Computed values

GGA-PBEsol predicts that alpha-MoB₂ (P6/mmm) (-1.5% biaxial strain parallel to (112̄0)) has a density of states within about 0.2 eV of the Fermi level of 0.470 states/eV per atom, a mean Fermi velocity of 6.724 10⁵ m/s, an energy relative to the unstrained cell of 8.047 meV/atom and a mean in-plane stress, positive in tension of -10.20 GPa. r²SCAN+SOC predicts that Sc₃Ir₂Hg₃ (P6̄2m) (at the lattice parameters of Sc₃Ir₂Ag₃) has a density of states within about 0.2 eV of the Fermi level of 0.550 states/eV per atom. PET-MAD-S 1.6 (machine-learned potential) gives Sr2CaTl2As4 (C2/m) a volume of 27.7 Å³ per atom. GGA-PBEsol predicts that InGaTa2O8 (Cm) has a hole mass (harmonic mean over directions) of 2.909 m_e. GGA-PBEsol gives Cd₂NiO₃ (P3̄m1) (noncollinear tetrahedral spin configuration) a largest spin moment on one atom of 1.483 μB and an energy relative to the parallel start of 16.55 meV per Ni atom. r²SCAN predicts that LaPdCuZn (R3m) has a density of states within about 0.2 eV of the Fermi level of 0.581 states/eV per atom and a mean Fermi velocity of 5.150 10⁵ m/s. HSE predicts that Ca₂OSe (P4/nmm) has a calculated smallest direct gap of 3.552 eV. r²SCAN gives Bi₃As₅Te₆ (Pm) a volume of 30.4 Å³ per atom. MACE-MPA-0 (machine-learned potential) gives RbSmO₂ (R3̄m) (ε_[0001] = -1.5%, uniaxial) an energy relative to the unstrained cell of 1.407 meV/atom and a uniaxial stress, positive in tension of -1.599 GPa. rVV10 gives C₃₄H₂₄S₂ (C2/c) an energy of formation of -0.05 eV per atom. SevenNet-0+D3(BJ) (machine-learned potential) gives ilmenite-type ZnGeO₃ (R3̄) (sheared by +1.5% between the [0001] and [11̄00] axes) an energy relative to the unstrained cell of 0.140 meV/atom and a shear stress of 0.295 GPa. MACE-MPA-0 (machine-learned potential) predicts that Mn₆FeGaN₂ (Fm3̄m) has an energy of formation of -0.25 eV per atom. r²SCAN+D3(BJ) predicts that BaP₂O₄H₄ (Ccce) (ε_[001] = +0.5%, uniaxial) has a hole mass (harmonic mean over directions) of 1.513 m_e. LDA predicts that cubic Mn₃B₇O₁₃Br (UUD spin structure) has a net moment of 0.21 μB per atom. r²SCAN+rVV10 predicts that BaNb₆O₁₆ (Amm2) (remark: doubtful) has a mean electron mass of 0.70 electron masses. PET-OMAD-S+D3(BJ) (machine-learned potential) predicts that Sc₆WO₁₂ (R3̄) (-2.4% biaxial strain parallel to (0001)) has a volume of 10.7 Å³ per atom. Experimentally, unstrained Sc6WO12 (R-3) has a volume of 11.66 Å³/atom (diffraction). r²SCAN+D3(BJ) gives CO₂ (R3̄m) (P = 1 GPa) a median energy of the optical transitions of 10.07 eV. GGA-PBEsol predicts that WRu5Si4 (P4/mmm) has a volume of 12.7 Å³ per atom. SOGGA predicts that ordered AlSb₀.₅As₀.₅ (R3̄m) has a volume of 26.6 Å³ per atom. LDA gives ordered Pb₂SnS₁.₅Se₁.₅ (Cm) a volume of 25.7 Å³ per atom. GGA-PBEsol predicts that MoPt₃Si₅ (P3m1) has a bulk modulus of 175 GPa. BLYP predicts that TaRh₂ (Cmcm) has a density of states within about 0.2 eV of the Fermi level of 0.681 states/eV per atom. r²SCAN gives ordered Mg₀.₅Hg₀.₂₅Zn₀.₂₅S (P3m1) a calculated smallest direct gap of 1.565 eV. r²SCAN predicts that Sc₂Cr₂CSi₂ (C2/m) (P = 16 GPa) has a volume of 13.0 Å³ per atom. DSH predicts that Rb₃SF (Pm3̄m) has an onset of strong absorption (10 per μm) of 5.020 eV, a reflectance at 589 nm of 7.255 %, a refractive index at 589 nm of 1.737, an extinction coefficient at 589 nm of 0.000, a refractive index at 193 nm of 2.345 and an extinction coefficient at 193 nm of 0.957. r²SCAN predicts that HgRhSi₂ (P4/nmm) has an energy of formation of -0.10 eV per atom. RPA@r²SCAN predicts that RbLiZnS₂ (I4̄m2) (remark: doubtful: it includes the strain energy of another functional's geometry) has an energy of formation of -1.42 eV per atom. vdW-DF-cx predicts that Au₄Ag₂Bi₃ (C2/m) has an energy of formation of 0.10 eV per atom. r²SCAN predicts that TiNb2TaC4 (P2/m) has a volume of 11.0 Å³ per atom. GLLB-SC gives C₂₈H₃₀O₂S₂ (P1̄) (P = 4 GPa) a hole mass (harmonic mean over directions) of 1.722 m_e. AM05 gives Hf₃Ru₄Zn (R3̄m) (+2% biaxial strain parallel to (0001)) a density of states within about 0.2 eV of the Fermi level of 0.497 states/eV per atom. SG4 gives Ti₃Ru₂Cu (P4/mmm) a volume of 14.1 Å³ per atom.